DFT results

formula & symmetry & case & theory & remark & result & experimental value \\
\hline
Al$_5$N$_2$As$_3$ & R3m, no. 160 & - & r2SCAN+SOC & - & volume per atom 17.4 Å³ per atom & - \\
Sc$_2$Pd$_2$PBiO$_2$ & P4mm, no. 99 & - & DFT-HSE06 & - & calculated band gap E$_g$ 0.00 eV & - \\
ScAuO$_2$ & P6$_3$/mmc, no. 194 & -0.5% biaxial strain in the (0001) plane & LAK & - & calculated band gap E$_g$ 2.35 eV & - \\
Au2Ga2P2SbAs & P2 & - & DFT-HSE06 & - & volume per atom 22.9 Å³ per atom & - \\
Sr$_2$Au$_4$ZnGaIn$_2$ & C222, no. 21 & - & DFT-r2SCAN & without LO-TO splitting & ω$_{max}$(Γ) 166 cm⁻¹ & - \\
YPd$_5$Te & P4/mmm, no. 123 & - & r2SCAN+SOC & - & DOS near E$_F$ (about ±0.2 eV) 0.371 states/eV per atom & - \\
FeB & Cmcm, no. 63 & +1.2% biaxial strain in the (001) plane & DFT-r2SCAN & - & DOS near E$_F$ (about ±0.2 eV) 0.474 states/eV per atom; Fermi-surface average of v$_F$ 3.765 10⁵ m/s; spin polarization near E$_F$ -48.72 %; largest atomic spin magnetic moment 2.090 Bohr magnetons; E(ε) − E(0) 3.700 meV atom⁻¹; average in-plane stress (σ$_{xx}$ + σ$_{yy}$)/2 (tensile > 0) 6.063 GPa & unstrained FeB (Pnma): ordered moment 1.1 μB (for Fe, 4 K, magnetisation) \\
Cs$_4$TlI$_4$Cl & I4, no. 79 & - & DFT-r2SCAN & doubtful & m$_e$* 1.40 m_0 & - \\
Ba2GeTe2F2 & P-4m2 & - & LC-ωPBE & - & calculated E$_g$^dir 5.622 eV & - \\
Ge$_3$C & P$\bar{6}$m2, no. 187 & - & DFT-PBEsol & - & K$_0$ 88 GPa & - \\
LiPtGa$_2$ & Fm$\bar{3}$m, no. 225 & - & PET-OMAD-S (machine-learned potential) & - & Hill shear modulus 21.73 GPa; E$_{Hill}$ 61.20 GPa; second-order elastic constant C$_{11}$ 113.0 GPa; second-order elastic constant C$_{12}$ 110.2 GPa; second-order elastic constant C$_{44}$ 65.64 GPa; ν (Hill average) 0.408 & - \\
ordered In$_{0.5}$Al$_{0.5}$P$_{0.5}$Sb$_{0.5}$ & P222$_1$, no. 17 & on the lattice of InAlAsSb & DFT-HSE06 & without LO-TO splitting & ω$_{max}$(Γ) 348 cm⁻¹ & - \\
Ta$_6$Cd$_3$Ag & Amm2, no. 38 & - & DFT-HSE06 & - & volume per atom 18.8 Å³ per atom & - \\
In4Ga2As3Sb3 & P3m1 & -0.5% uniaxial strain along [1-100] & PET-OMat-S (machine-learned potential) & without LO-TO splitting & ω$_{max}$(Γ) 227 cm⁻¹ & - \\
ZrPd$_2$In & P6$_3$/mmc, no. 194 & - & DFT-PBEsol & - & E$_f$ -0.67 eV atom⁻¹ & - \\
Ni$_3$Sn & P6$_3$/mmc, no. 194 & -2.4% uniaxial strain along [1-100] & DFT-PBEsol & - & calculated band gap E$_g$ 0.00 eV & unstrained Ni3Sn (P63/mmc): band gap 0 eV (metallic, no gap) \\